trigonal tellurium, -1.6% equibiaxial strain in (0001) | r2SCAN+D3(BJ) | energy relative to the unstrained cell: 1.670 meV/atom | mean in-plane stress, positive in tension: -0.457 GPa
orthorhombic GaSc₇N₈ in Pmm2, no. 25 | PBE (remark: doubtful: it includes the strain energy of another functional's geometry) | formation energy: -1.46 eV/atom
rutile stannic oxide in P4₂/mnm, no. 136, -0.8% axial strain in the [001] direction | PBEsol (remark: without LO-TO splitting) | highest zone-center phonon: 738 cm-1 [observed: unstrained SnO2 (rutile, P42/mnm): highest zone-centre phonon 779.2 cm⁻¹ (powder, Raman)]
B2 AuMg in Pm-3m, no. 221 | PET-OMat-S (machine-learned potential) | volume: 18.0 Å³/atom [observed: volume 17.31 Å³/atom (diffraction)]
orthorhombic HoNiPb in Pnma, no. 62 | PBE | formation energy: -0.41 eV/atom
orthorhombic CoNi₃Si₈ in Cmmm, no. 65, +0.5% equibiaxial strain in (001) | GFN1-xTB (tight binding) | volume: 14.6 Å³/atom
orthorhombic SrTaP₂Cl in Ima2, no. 46 | LAK | calculated band gap: 0.00 eV
orthorhombic AuSn₄ in Ccce, no. 68, in the PtSn₄ lattice | PBEsol | density of states within about 0.2 eV of the Fermi level: 0.421 states/eV per atom
orthorhombic SnSiO₄ in Cmmm, no. 65, -3% equibiaxial strain in (100) | HSE06@PBE | calculated band gap: 4.54 eV
orthorhombic SbNbO₄ in Pna2₁, no. 33, +1% equibiaxial strain in (001), other strain components zero | HSE06@PBE | calculated smallest direct gap: 4.170 eV [observed: unstrained SbNbO4 (Pna21): band gap 3.12 eV (powder)]
pyrochlore cadmium pyroantimonate, -3% equibiaxial strain in (001), other strain components zero | PBE (remark: doubtful) | energy relative to the unstrained cell: 29.05 meV/atom
tetragonal Ba₂RuNbO₆ in P4/mmm, no. 123, +2.4% equibiaxial strain in (110) | r2SCAN (remark: doubtful) | spin polarisation near the Fermi level: -67.49 % | largest spin moment on one atom: 0.932 μB